Calculated properties

compound  symmetry  case  functional  mean atomic volume [Å³/atom]  experimental value
K2NbRuO6  Fm-3m, No. 225  -  MACE-MPA-0 (machine-learned potential)  12.8  -
MoSi2-type Au2Al  I4/mmm  -  DFT-r2SCAN  16.6  -
W2Co3Ag3  Amm2, No. 38  -  DFT-PBEsol  14.0  -
ordered In0.25Al0.75Sb0.5As0.5  R3m, No. 160  -2.25% biaxial strain in the (0001) plane  MACE-MPA-0 (machine-learned potential)  27.0  -
Zr2MnIr2CuAl2  P-4m2  -  DFT-PBEsol  15.0  -
BeCu3Te4  P-43m, No. 215  -  AM05  23.8  -
SrIrIn2  Cmcm  -  OFR2  23.7  -
Ru2CoAgAl6  Amm2, No. 38  -  r²SCAN+rVV10  13.7  -
Cd5Hg2STe6  Cm  -  DFT-HSE06  33.8  -
cubic perovskite SrSiO3  -  -1% biaxial strain in the (001) plane  rSCAN  9.7  unstrained SrSiO3 (C2/c): volume 14.92 Å³/atom (293 K, diffraction)
TaCu3Al  Cmcm, No. 63  -  SG4  13.3  -
BeHg3Se3Te  Amm2, No. 38  -  DFT-r2SCAN  27.6  -
Hf5Ga3  P4/mmm  -  DFT-r2SCAN  19.2  Hf5Ga3 (P63/mcm): volume 19.48 Å³/atom (diffraction)
C15b MgYNi4  -  -2% uniaxial strain along [110]  PET-OMat-S (machine-learned potential)  14.1  -
ordered Cs2AuP0.5Sb0.5  Amm2, No. 38  -  DFT-r2SCAN  39.0  -
La2STeH2  P-3m1  +2% uniaxial strain along [1-100]  DFT-r2SCAN  20.7  -
Ge4SSe2Te  P2/m  at 3 GPa  DFT (LDA)  20.8  -
ZnSnBi2  Pmmn, No. 59  -  DFT-r2SCAN  27.5  -
CuO  P3m1, No. 156  -  SevenNet-0 (machine-learned potential)  11.6  CuO (C2/c): volume 10.13 Å³/atom (diffraction)
ZrAuSb  Pnma, No. 62  -  DFT-HSE06  21.2  -
HgCl2  Pnma  +1.5% biaxial strain in the (100) plane  HSE06+D3  30.0  unstrained HgCl2 (Pnma): volume 27.37 Å³/atom (diffraction)
WC-type MoN  P-6m2  -  DFT-PBEsol  9.9  MoN (P63mc): volume 10.01 Å³/atom (diffraction)
LaYPt4Ni6  Immm  spins alternating (010) planes  DFT-PBEsol  15.4  -
NbMo3Co3  P-6m2  -  DFT-r2SCAN  13.4  -